First-principles data

Task: estimate the hybrid DFT (HSE06) result for ScCo3Tl2F12 (space group C2/m, #12).
Answer: computed E_gap 0.00 eV

Q: What does DFT (r2SCAN) give for Au4Zr3Ge2 (space group P-62m, #189)?
A: The computed E_gap is 0.00 eV.

Q: What does GW (G₀W₀@r2SCAN) give for NiGa2O4 (nickel gallate) (space group Imma, #74)?
A: The computed E_gap is 3.00 eV.
In the lab, NiGa2O4 (alloy, Fd-3m) shows a band gap of 3.8 eV (film, spectroscopic ellipsometry).

Q: What does DFT (r2SCAN) give for CuNiTi6 (space group I4/mmm, #139)?
A: The computed E_gap is 0.00 eV.